Simulation summary

Within DFT-PBE, trigonal ordered In0.5Ga0.5P0.5Sb0.5 [P3m1, No. 156] (P = 6 GPa) (remark: without LO-TO splitting) is found to have a maximum zone-center phonon frequency (no LO-TO splitting) of 364 cm^-1.
Within DFT (LDA), PbFCl-type zirconium oxysulfide (-2.4% equibiaxial strain in (110)) is found to have a direction-averaged hole mass m_h (harmonic mean) of 0.484 m0.
Within DFT-r2SCAN, orthorhombic TiNbGe4 [F222, No. 22] (P = 5 GPa) is found to have a maximum distance from Ti to its first-shell neighbors of 2.911 angstrom and a (V − V_0)/V_0 of -3.408 %.
Within PET-OMat-S (machine-learned potential), trigonal Zr5HfCN5 [P3m1, No. 156] (uniaxial strain ∥ [1-100]: +3%, transverse dimensions constant) is found to have an E(ε) − E(0) of 13.36 meV atom⁻¹ and a uniaxial normal stress (compression negative) of 11.40 GPa.
Within rSCAN, orthorhombic ordered Ba0.5Sr0.5Zr0.5Ti0.5O3 [Pmm2, No. 25] (+1.5% equibiaxial strain in (001)) is found to have a CBM effective mass of 1.91 m0.
orthorhombic MgPtTiO4 [Imma, No. 74] (+2% strain applied along the [001] axis) was studied in MACE-MPA-0 (machine-learned potential), where its average volume per atom equals 12.2 Å3/atom.
monoclinic TiPtS4 [P2/m, No. 10] was studied in vdW-DF-C09 (remark: doubtful: it includes the strain energy of another functional's geometry), where its E_form equals -1.03 eV/atom.
CuNi3 [Pm-3m] (at 2 GPa) was studied in MACE-MPA-0 (machine-learned potential), where its average volume per atom equals 11.1 Å3/atom.
Within DFT-PBE, CdSeO3 [Pnma] (+2.4% biaxial strain in the (010) plane) is found to have an average volume per atom of 14.9 Å3/atom. In the lab, unstrained CdSeO3 (Pnma) shows a volume of 13.43 Å³/atom (298 K, diffraction).
Within DFT-PBEsol, ZrC [P63mc] (-3% biaxial strain in the (0001) plane) (remark: doubtful) is found to have a computed minimum direct band gap of 0.706 eV.
Within MACE-MPA-0 (machine-learned potential), tetragonal Zr2Ge2TeO [P4mm, No. 99] is found to have an average volume per atom of 18.7 Å3/atom.
BaHI [P4/nmm] (+1.12% shear strain between [100] and [001]) was studied in DFT-r2SCAN, where its CBM effective mass equals 0.46 m0.
Within MS2, hexagonal BaVSe3 (FM state) (remark: doubtful: it includes the strain energy of another functional's geometry) is found to have an E_form of -1.33 eV/atom.
NaNbO3 [R3m] (+2.4% biaxial strain in the (0001) plane) was studied in MACE-MPA-0 (machine-learned potential), where its average volume per atom equals 13.5 Å3/atom. Experimentally, unstrained NaNbO3 (Pbcm) has a volume of 11.88 Å³/atom (diffraction).
tetragonal ordered Ba0.5Sr0.5Si2 [I-4m2, No. 119] was studied in PET-OMAD-S (machine-learned potential), where its average volume per atom equals 23.4 Å3/atom.
monoclinic RuNiSi2 [P2_1, No. 4] (+2% strain applied along the [010] axis) was studied in MACE-MPA-0 (machine-learned potential), where its average volume per atom equals 12.2 Å3/atom.
rhombohedral ordered Sn0.25Si0.25Ge0.5 [R3m, No. 160] was studied in revPBE+SOC, where its computed energy band gap equals 0.00 eV.
Within PET-OMAD-S (machine-learned potential), trigonal HfMoN2 [P-3m1, No. 164] (remark: without LO-TO splitting) is found to have a maximum zone-center phonon frequency (no LO-TO splitting) of 540 cm^-1.
A sheet of Sc2Se2Te (same cell size and shape as Ga2Se2Te) was studied in DFT-HSE06, where its ionization energy equals 5.45 eV.
Within SevenNet-l3i5 (machine-learned potential), tetragonal HfZrNbN3 [I4mm, No. 107] is found to have a bulk modulus K of 270 GPa.
GeCo [Pm-3m] (spins alternating (111) planes) was studied in DFT (LDA), where its maximum site-projected spin moment equals 0.000 μB.
Within PET-OMat-S (machine-learned potential), orthorhombic Ag5PS4I2 [Amm2, No. 38] (remark: without LO-TO splitting) is found to have a maximum zone-center phonon frequency (no LO-TO splitting) of 484 cm^-1.
orthorhombic Ta6HfC7 [Immm, No. 71] was studied in DFT-PBEsol, where its average volume per atom equals 11.1 Å3/atom.
trigonal ordered SnS0.25Se1.75 [P3m1, No. 156] was studied in DFT (LDA) (remark: doubtful), where its density of states within about 0.4 eV of the Fermi energy equals 0.406 states/eV per atom.